Q: What does HSE06 give for substitutional Na on the Ge site in pyrite-type GeN$_{2}$ (1 in every 8 substituted)?
A: The calculated widest gap near the Fermi level is 2.683 eV and the calculated gap between filled and empty levels is 0.000 eV.

Task: estimate the LDA result for substitutional Cs on the Ba site (12-fold site) in barium titanium oxide Ba$_{3}$Ti$_{4}$O$_{9}$ (R-3m) (1 in every 6 substituted) (remark: doubtful: the run may have ended in a false, metastable or unconverged electronic or spin state).
Answer: spin polarisation near the Fermi level 0.73 %, net spin moment of the cell 0.290 μB and largest spin moment on one atom 0.052 μB

Task: estimate the PBEsol result for Te substituting for P in BaAlP2O8 (P-3m1) (25% Te).
Answer: density of states within about 0.4 eV of the Fermi level 0.379 states/eV per atom

Task: estimate the r2SCAN result for the (010) ordered Ga$_{0.2}$Al$_{0.8}$P$_{0.8}$As$_{0.2}$ surface (Cm) (3.9 Å thick).
Answer: surface energy 0.77 J/m²

Task: estimate the PBEsol result for ScTiCo$_{2}$ intermetallic (Fm-3m).
Answer: lowest optical phonon at the zone centre (negative if imaginary) 178.5 cm⁻¹

Task: estimate the PBEsol result for the (010) surface of LiCNS (Pnma) (3.6 Å film).
Answer: surface energy 0.09 J/m²

As measured, Be2Y2SiO7 (P-421m) has a = 7.283, c = 4.755 Å (X-ray diffraction).
Q: What does r2SCAN give for Be$_{2}$Y$_{2}$SiO$_{7}$ (P-42$_{1}$m)?
A: The lattice constant a is 7.285 Å and the lattice constant c is 4.753 Å.

Q: What does r2SCAN give for substitutional Y on the vanadium site in VRh$_{3}$ intermetallic (Pm-3m) (1 in every 8 substituted)?
A: The lattice constant a is 3.804 Å, the mean distance from the doped site to its 12 nearest neighbours is 2.798 Å and the change in volume per atom is 2.443 %.

Q: What does PBEsol give for substitutional Mo on the Cu site in calcium copper oxide CaCuO$_{2}$ (P4/mmm) (1 in every 8 substituted)?
A: The density of states within about 0.4 eV of the Fermi level is 0.285 states/eV per atom.

Task: estimate the PBEsol result for the (100) facet of PdZn$_{3}$ intermetallic (I4/mmm) (7.5 Å thick).
Answer: density of states within about 0.2 eV of the Fermi level 0.361 states/eV per atom

Task: estimate the LDA result for substitutional Se on the Te site (next to 1 Cd and 3 Mg) in Mg$_{3}$Cd$_{3}$S$_{4}$Te$_{2}$ (P3m1) (1 in every 8 substituted) (remark: doubtful: it includes the strain energy of another functional's geometry).
Answer: substitution energy -0.92 eV

Q: What does PBEsol give for a neutral Nb vacancy in a sheet of NbSe$_{2}$I$_{2}$ (30-site supercell)?
A: The work function is 5.08 eV.

Task: estimate the HSE06 result for the calcium nickel silicide CaNiSi$_{2}$ (Cmcm).
Answer: density of states within about 0.4 eV of the Fermi level 0.254 states/eV per atom

Task: estimate the LDA result for a sheet of Mo2SSe2Te (C2/m) (1 layer) (remark: doubtful).
Answer: electron affinity 3.76 eV

Task: estimate the HSE06 result for a neutral Si vacancy (site 1 of 3) in calcium titanium platinum silicide Ca$_{2}$TiPt$_{3}$Si$_{4}$ (P-4m2) (40-atom cell, μ$_{i}$ = μ$_{i}$(pure element)) (remark: doubtful: it includes the strain energy of another functional's geometry).
Answer: defect formation energy 1.34 eV

Q: What does PBEsol give for the cesium chromium mercury bromide Cs$_{2}$CrHg$_{2}$Br$_{4}$ (I4/mmm)?
A: The largest spin moment on one atom is 3.460 μB.

Q: What does HSE06 give for a neutral Cd vacancy (site 4 of 5) in Cd5ZnSTe5 (P3m1) (36-atom cell)?
A: The calculated widest gap near the Fermi level is 1.608 eV, the calculated gap between filled and empty levels is 0.000 eV and the largest spin moment on one atom is 0.000 μB.

Q: What does LAK give for a neutral Ti vacancy (site 2 of 2) in tungsten titanium oxide WTi$_{3}$O$_{8}$ (P2/m) (24-atom cell, μ$_{i}$ = μ$_{i}$(pure element)) (remark: doubtful: it includes the strain energy of another functional's geometry)?
A: The defect formation energy is 6.75 eV.

Q: What does LDA give for substitutional Sn on the Te site (4-fold site) in Ga$_{2}$Te$_{5}$ (digallium pentatelluride) (I4/m) (1 in every 20 substituted) (remark: doubtful: it includes the strain energy of another functional's geometry)?
A: The substitution energy is -0.11 eV.

When ScCo2Sn (Fm-3m) is measured, the ordered moment is 0.55 μB (for Co, magnetization at 5 K).
Q: What does r2SCAN+rVV10 give for ScCo2Sn (P4/mmm)?
A: The density of states within about 0.4 eV of the Fermi level is 0.310 states/eV per atom, the spin polarisation near the Fermi level is 31.82 % and the largest spin moment on one atom is 0.917 μB.

Q: What does r2SCAN give for the (10-10) surface of Y3MnAl3Ge2 (P-62m) (17.9 Å film) (remark: not the ground state)?
A: The mean distance to the nearest neighbour is 2.744 Å, the distance between the film's outermost nuclei is 16.88 Å and the shortest distance between two atoms is 2.630 Å.

Task: estimate the r2SCAN result for a neutral Mn vacancy in MnFe$_{4}$Co$_{3}$ intermetallic (R-3m) (32-site supercell).
Answer: density of states within about 0.4 eV of the Fermi level 0.486 states/eV per atom, spin polarisation near the Fermi level -42.86 % and largest spin moment on one atom 3.349 μB

Task: estimate the HSE06 result for neutral Sc on the Co site in Sc$_{3}$Co$_{2}$Pd intermetallic (P4/mmm) (24-atom cell, μ$_{i}$ = μ$_{i}$(pure element)) (remark: doubtful: it includes the strain energy of another functional's geometry).
Answer: defect formation energy 2.88 eV

Task: estimate the OFR2 result for ordered Mg$_{0.5}$Cd$_{0.5}$S$_{0.5}$Te$_{0.5}$ (Pmm2).
Answer: calculated widest gap near the Fermi level 1.264 eV and calculated gap between filled and empty levels 1.264 eV